First-principles data

Crystal & Symmetry & Case & Functional & Result & measured \\
\hline
zinc germanium nitride & #26 & - & r2SCAN & average volume per atom 11.3 Å3/atom & ZnGeN2 (Pna21): volume = 11.40 Å³/atom (diffraction) \\
NbSeCl & #186 & - & optB86b-vdW & ρ 5.50 g cm⁻³ & - \\
Rb3AuCl2 & #193 & - & r2SCAN+rVV10 & net magnetic moment μ 0.00 μ_B/atom & - \\
BaCaPt & #62 & pH: 7 & a Pourbaix diagram (r2SCAN, with tabulated energies of ions and oxides) & Gibbs free energy relative to the stable Pourbaix phases at 1.23 V and pH 7 4.75 eV per atom; fraction of non-O, non-H atoms dissolved or released as gas at pH 7 and 1.23 V 67 %; PBR based on oxygen-containing solid products (pH 7, 1.23 V) 0.3 & - \\
LiZn2Ge & #225 & - & r2SCAN, from the optical spectrum & Drude plasma energy ħω_p 7.93 eV & - \\
LuGaSeS & #160 & - & r2SCAN & net magnetic moment μ 0.00 μ_B/atom & - \\
cesium metaborate & #167 & - & r2SCAN+rVV10 & net magnetic moment μ 0.00 μ_B/atom & - \\
rhombohedral lanthanum gallate & #167 & - & r2SCAN & average volume per atom 11.8 Å3/atom & volume = 11.91 Å³/atom (diffraction) \\